## trigonal TaSnPtS6 [No. 156], 2 GPa
LDA results
atomic volume: 18.3 Å^3/atom

## hexagonal Cs2Cd3N2Se [No. 191]
PET-OMat-S+D3(BJ) (machine-learned potential) results
atomic volume: 36.1 Å^3/atom

## trigonal Ta2CrV2N5 [No. 156]
CHGNet 0.3.0 (machine-learned potential) results
atomic volume: 9.6 Å^3/atom

## orthorhombic VAsBr [No. 65]
GGA-PBEsol results
atomic volume: 20.7 Å^3/atom

## tetragonal CuIn5Se8 [No. 111], (001) in-plane biaxial strain of -2%
GGA-PBEsol results
atomic volume: 26.5 Å^3/atom

## rhombohedral Ru2Co2NiSi10 [No. 160], (0001) in-plane biaxial strain of +1%
r²SCAN results
atomic volume: 13.7 Å^3/atom

## tetragonal Ba2TiSnO6 [No. 123]
PW91 results
atomic volume: 13.9 Å^3/atom

## Pd3Cu3Sn2 [R-3m]
PET-MAD-S 1.6 (machine-learned potential) results
atomic volume: 15.0 Å^3/atom

## monoclinic ScAl3N4 [No. 8]
r²SCAN results
atomic volume: 11.4 Å^3/atom

## monoclinic AgBiPCl [No. 6], 1.5 GPa
GGA-PBE results
atomic volume: 22.9 Å^3/atom

## SrPbZr2O6 [Pmm2]
GGA-PBEsol results
atomic volume: 14.3 Å^3/atom

## PtPd2NiGe4 [Pm]
PET-OMat-S (machine-learned potential) results
atomic volume: 16.0 Å^3/atom

## tetragonal La2RuAlO6 [No. 123], 6 GPa
PET-OMAD-S (machine-learned potential) results
atomic volume: 11.3 Å^3/atom

## fcc Cu
EAM (force field) results
atomic volume: 11.8 Å^3/atom
measured: volume = 11.81 Å³/atom (diffraction)

## monoclinic Cd2WMoO8 [No. 3], +1.2% uniaxial deformation along [001]
PBE+rVV10L results
atomic volume: 12.9 Å^3/atom

## monoclinic HfZr2TiO8 [No. 8], -3.6% uniaxial deformation along [100]
SevenNet-0 (machine-learned potential) results
atomic volume: 13.8 Å^3/atom

## tetragonal TiNbCN [No. 123]
GGA-PBEsol results
atomic volume: 10.2 Å^3/atom

## orthorhombic PdPtTe2 [No. 47], -1.5% uniaxial deformation along [001]
GGA-PBE results
atomic volume: 28.3 Å^3/atom

## rhombohedral MgGeN2 [No. 160], (0001) in-plane biaxial strain of +0.75%
MACE-MPA-0 (machine-learned potential) results
atomic volume: 12.7 Å^3/atom

## Cu3Au-type Pt3Ni
SevenNet-0 (machine-learned potential) results
atomic volume: 14.6 Å^3/atom

## AgAuF4 [I4/mcm]
PBE+D3(BJ) results
atomic volume: 15.3 Å^3/atom
measured: volume = 15.12 Å³/atom (diffraction)

## zincblende ZnS
r2SCAN+rVV10 results
atomic volume: 19.3 Å^3/atom
measured: volume = 19.84 Å³/atom (diffraction)

## α-cristobalite SiO2 [No. 92]
GGA-PBEsol results
atomic volume: 13.3 Å^3/atom
measured: volume = 14.40 Å³/atom (338 K, diffraction)

## body-centered cubic Mo
r²SCAN results
atomic volume: 15.7 Å^3/atom
measured: volume = 15.58 Å³/atom (diffraction)

## La2CH [R-3m]
GGA-PBEsol results
atomic volume: 18.9 Å^3/atom

## rhombohedral Bi2Te3 [No. 166], (0001) in-plane biaxial strain of -1.2%
GFN1-xTB (tight binding) results
atomic volume: 30.0 Å^3/atom
measured: unstrained Bi2Te3 (R-3m): volume = 33.87 Å³/atom (diffraction)

## tetragonal TlAl2P3 [No. 119]
LDA results
atomic volume: 21.9 Å^3/atom

## TlGaTe2 [I4/mcm]
r²SCAN results
atomic volume: 31.7 Å^3/atom
measured: volume = 30.48 Å³/atom (diffraction)

## orthorhombic MgZnF4 [No. 65]
PET-OMAD-S (machine-learned potential) results
atomic volume: 11.3 Å^3/atom

## tetragonal GdRu2Ge2 [No. 139]
GGA-PBEsol results
atomic volume: 17.5 Å^3/atom

## orthorhombic Nb4Zn3Al6Si3 [No. 25], (010) in-plane biaxial strain of +2%
GGA-PBEsol results
atomic volume: 15.4 Å^3/atom

## zincblende AlP [No. 216], (110) in-plane biaxial strain of -0.5%
LDA results
atomic volume: 20.0 Å^3/atom